D019 InNi3, point defect Sb_In, 1 in 6 by r2SCAN => density of states within about 0.4 eV of the Fermi level 0.886 states/eV per atom, spin polarisation near the Fermi level -28.99 %, largest spin moment on one atom 0.242 μB
PtV2 in Fmmm, no. 69, (001) surface, 17.6 Å film by LDA (VWN) (remark: doubtful: it includes the strain energy of another functional's geometry) => surface energy 3.61 J/m²
2H-InAs, point defect Ag_In, 1 in 18 by HSE06 => calculated widest gap near the Fermi level 0.235 eV, calculated gap between filled and empty levels 0.000 eV; vs experiment: InAs (wurtzite, P63mc): band gap = 0.44 eV (nanostructure, 300 K, polarized photocurrent spectroscopy)
B2 AlPd, point defect Pb_Al, 1 in 16 by mBEEF => density of states within about 0.4 eV of the Fermi level 0.322 states/eV per atom
MnPtCuAl, (110) film, about 11 Å thick, with Ga for the outermost Al by HISS => calculated band gap 0.00 eV
Mo4W5, film with its surfaces parallel to the (100) planes, about 9 Å thick, with Ru for the outermost W by r2SCAN => work function 4.04 eV
PdPt3S8 in C2/m by PBEsol => density of states within about 0.4 eV of the Fermi level 0.587 states/eV per atom
AuSnAs in P3m1, (11-20) surface, 3.9 Å film by r2SCAN => work function 4.74 eV
CuInS2 in Pnma, (100) surface, 12.8 Å film by PBEsol+D3 => ionization energy 5.72 eV; vs experiment: CuInS2 (I-42d): ionisation energy = 5.05 eV
NaCoF3 in Pnma by HISS (remark: not the ground state) => calculated band gap 6.19 eV
Sn3RuSr in I4mm, no. 107, (100) surface, 7.2 Å film by r2SCAN => mean distance to the nearest neighbour 2.767 Å, distance between the film's outermost nuclei 5.223 Å, shortest distance between two atoms 2.548 Å
Hg2AgBSe4 in I-4, no. 82, point defect K_Ag, 1 in 4 by HSE06 (remark: doubtful: it includes the strain energy of another functional's geometry) => substitution energy -0.67 eV
ordered W0.4Mo0.6S2 in Cm, no. 8 by rVV10 => volume 18.5 Å³ per atom
TaMgN2 in I41/amd, no. 141, point defect C_N, 1 in 16 by MS-B86bl (remark: doubtful: it includes the strain energy of another functional's geometry) => substitution energy 1.81 eV
wolframite-type MoZnO4, (110) surface, 3.6 Å film by HSE06 => surface energy 0.43 J/m²
rhombohedral Sb2Te3 in R-3m, no. 166, point defect Hg_Sb, 1 in 14 by HSE06 => calculated gap between filled and empty levels 0.000 eV